Simulation summary

| Crystal | Space group | System | experimental value | Method | Remark | Heat of formation [eV atom⁻¹] |
|---|---|---|---|---|---|---|
| lithium scandium bismuth sulfide (Li₂ScBiS₄) | C2/m, no. 12 | - | - | DFT (PBE) | - | -1.25 |
| yttrium orthoniobate (YNbO₄) | P2₁, no. 4 | - | - | DFT (PBE) | doubtful: it includes the strain energy of another functional's geometry | -3.13 |
| rock salt lead sulphide | - | - | formation enthalpy = -100.4 kJ/mol (298 K) | PET-OMat-S (machine-learned potential) | - | -0.55 |
| lithium bismuthate (LiBiO₃) | R3̄c, no. 167 | - | - | DFT (PBE) | - | -1.18 |
| Au2Cu | P-3m1 | - | - | DFT (PBEsol) | - | 0.00 |
| WRuO4 | Cmmm | - | - | DFT (PBEsol) | - | -1.59 |
| ordered In₀.₂₅Ga₀.₂₅Al₀.₅P | Cm, no. 8 | - | - | DFT (PBE) | - | -0.47 |
| rhombohedral lanthanum aluminum oxide | - | - | formation enthalpy = -3588 kJ/mol for La2Al2O6 (298 K) | DFT (PBEsol) | doubtful: it includes the strain energy of another functional's geometry | -3.46 |
| CaMgSi | Pnma | - | - | DFT (PBE) | doubtful: it includes the strain energy of another functional's geometry | -0.43 |
| niobium molybdenum sulfide (NbMoS₄) | C2/m, no. 12 | - | - | PBE+D3(BJ) | - | -1.08 |
| Sb2 Se1 Te2 | Cm, no. 8 | - | - | rev-vdW-DF2 | - | -0.18 |
| ordered Hf₀.₅Ti₀.₅O₂ | P2₁/m, no. 11 | - | HfTiO4 (orthorhombic alpha-PbO2 type, disordered, Pbcn): formation enthalpy = -2034 kJ/mol (powder, 298 K, oxide-melt solution calorimetry with tabulated oxide enthalpies) | DFT (PBEsol) | - | -3.37 |
| Mg-Zr compound MgZr | R3̄m, no. 166 | - | - | optB88-vdW | doubtful: it includes the strain energy of another functional's geometry | 0.06 |
| hafnium niobium nitride (HfNb₅N₆) | P6̄m2, no. 187 | - | - | DFT (PBEsol) | - | -1.45 |
| ordered YScHf₀.₅Zr₀.₅O₅ | Cm, no. 8 | - | - | r2SCAN meta-GGA | - | -3.86 |
| wurtzite zinc(II) oxide | P6₃mc, no. 186 | - | formation enthalpy = -1.8048 eV/atom (zincite, 298 K) | DFT (PBEsol) | - | -1.46 |
| pyrite-type copper disulphide | - | - | - | r²SCAN+D4 | doubtful: it includes the strain energy of another functional's geometry | -0.27 |
| HfZr2Se5Te | Cm | - | - | PBE+D3(BJ) | - | -1.26 |
| zinc blende indium(III) antimonide | - | - | formation enthalpy = -0.158 eV/atom (cubic, 298 K) | PET-OMat-S (machine-learned potential) | - | -0.11 |
| 2H-SiC | P63mc | - | SiC (3C, F-43m): formation enthalpy = -64 kJ/mol | DFT (PBE) | - | -0.27 |
| Y-Fe-Ni-Pt compound YFeNi₃Pt | P6̄m2, no. 187 | - | - | DFT (PBEsol) | - | -0.33 |
| ordered Si₂.₅Ge₀.₅N₄ | R3̄m, no. 166 | - | - | PET-MAD-S 1.6 (machine-learned potential) | - | -0.94 |
| As1 Hg2 I1 | R3m, no. 160 | free-standing 2D crystal, 1L | - | PBE+D3(BJ) | - | -0.04 |
| titanium iridium silicide (TiIrSi₂) | Pmc2₁, no. 26 | - | - | DFT (PBEsol) | - | -0.60 |
| monoclinic indium(II) selenide | - | free-standing 2D crystal, 1L | - | PBE+D3(BJ) | - | -0.32 |
| stannic oxide (SnO₂) | I4/m, no. 87 | - | SnO2 (tetragonal, P42/mnm): formation enthalpy = -577.63 kJ/mol (298 K) | MACE-MPA-0 (machine-learned potential) | - | -1.75 |
| scandium orthoaluminate perovskite | Pnma, no. 62 | - | - | DFT (PBE) | doubtful: it includes the strain energy of another functional's geometry | -3.26 |
| monoclinic tantalum(IV) telluride | C2/m, no. 12 | - | - | rev-vdW-DF2 | - | -0.35 |
| orthorhombic silver difluoride | - | free-standing 2D crystal, 1L | - | rev-vdW-DF2 | - | -1.07 |
| platinum palladium silicide (PtPdSi₂) | Pmn2₁, no. 31 | - | - | DFT (PBE) | doubtful: it includes the strain energy of another functional's geometry | -0.58 |
| CaMgGe | F-43m | - | - | PET-OMat-S (machine-learned potential) | - | -0.49 |
| ScVTe10 | Amm2 | - | - | PBE+D3(BJ) | - | -0.28 |